Simulation summary

## TiHfCP in P4/mmm, tetragonal
SevenNet-0 (machine-learned potential) results
shear modulus (Hill average): 109.5 GPa
Young's modulus (Hill average): 276.1 GPa
elastic constant C11: 332.8 GPa
elastic constant C12: 210.2 GPa
elastic constant C13: 47.17 GPa
elastic constant C33: 459.1 GPa

## hcp Mg
CHGNet 0.3.0 (machine-learned potential) results
lowest optical phonon at the zone centre (negative if imaginary): 85.67 cm⁻¹

## Nb3In in Pm-3n
GGA-PBE results
density of states within about 0.2 eV of the Fermi level: 1.611 states/eV per atom

## TiWAl6 in P4/mmm
GGA-PBEsol results
density of states within about 0.2 eV of the Fermi level: 0.349 states/eV per atom
shear modulus (Hill average): 97.50 GPa
Young's modulus (Hill average): 234.8 GPa
elastic constant C11: 222.9 GPa
elastic constant C12: 121.3 GPa
elastic constant C13: 56.17 GPa

## wurtzite AlN in P63mc, +3% biaxial strain in the (0001) plane
GGA-PBEsol results
mean electron effective mass: 0.28 m_e

## In2PN in R3m, rhombohedral
GGA-PBEsol results
elastic Debye temperature: 288.8 K

## rock-salt TiC in Fm-3m, -1.6% biaxial strain in the (001) plane
GFN1-xTB (tight binding) results
volume: 9.6 Å³/atom
observed: unstrained TiC (Fm-3m): volume = 10.13 Å³/atom (diffraction)

## CSi7 in P-4m2, tetragonal
GFN1-xTB (tight binding) results
theoretical band gap: 0.00 eV

## GaAl2BN4 in I-42m, tetragonal, ε_biax = +0.8% in the (100) plane
HSE06@PBE results
theoretical band gap: 4.32 eV

## zinc-blende CdS in F-43m, cubic, external pressure of 6 GPa
GGA-PBE results
hole mass (harmonic mean over directions): 0.298 m_e
observed: CdS (P63mc) at ambient pressure: hole mass = 0.8 m_e (density-of-states)

## zinc-blende SiGe in F-43m, -0.5% biaxial strain in the (001) plane
GW (G₀W₀@PBE) results
theoretical band gap: 0.96 eV
observed: Si0.5Ge0.5 (alloy, amorphous): optical gap = 1.45 eV (film, hydrogenated a-Si,Ge:H, about 50 at.% Ge, glow discharge, Tauc plot)

## HfTiCN in P3m1, trigonal, cell parameters taken from HfMoCN
GGA-PBE results
density of states within about 0.2 eV of the Fermi level: 0.647 states/eV per atom
mean Fermi velocity: 2.997 10⁵ m/s